DFT results

We ran HSE06 on tetragonal Gd2Au2Sn [P4/mbm, tetragonal] and found that its calculated band gap is 0.00 eV.

We ran sX-LDA on monoclinic Ga3AlBAs5 [Cm, monoclinic] and found that its calculated band gap is 1.02 eV.

We ran PBEsol on the (110) tetragonal Ta5W4Cu surface [P4/mmm, tetragonal] (6.8 Å film) and found that its calculated band gap is 0.00 eV.

We ran rev-vdW-DF2 on the (10-10) surface of CuPd6AuSn4 [P-3m1] (11.7 Å film) and found that its calculated band gap is 0.00 eV.

Experimentally, PbSbO2I (alloy, I4/mmm) has a band gap of 2.48 eV (UV/Vis diffuse reflectance). When PbSbO2I [Cmcm] is calculated with revTPSS, the calculated band gap is 1.72 eV.

We ran HSE06 on the (10-10) hexagonal Ti3Ir2Zn3 surface [P-62m, hexagonal] (12.0 Å film) and found that its calculated band gap is 0.00 eV.

When a (001) slab of CoNi (about 8 Å thick ({10-11} on the underlying hexagonal axes), with Mn for the outermost Co) is calculated with PBEsol, the calculated band gap is 0.00 eV.

When the (010) monoclinic Sr2Ni2Sn2N surface [C2/m, monoclinic] (4.2 Å film) is calculated with PBEsol, the calculated band gap is 0.00 eV.

When Ba2AgPd3Zn4 [C222] is calculated with r2SCAN+SOC, the calculated band gap is 0.00 eV.

When the (11-20) trigonal VMo2CrN4 surface [P3m1, trigonal] (6.9 Å film) is calculated with HSE06, the calculated band gap is 0.00 eV.

We ran HISS on the (110) surface of Rh3Co7 [Amm2] (3.9 Å film) and found that its calculated band gap is 0.00 eV.

We ran TASK on rhombohedral MgPb3SnS5 [R3m, rhombohedral] and found that its calculated band gap is 0.94 eV.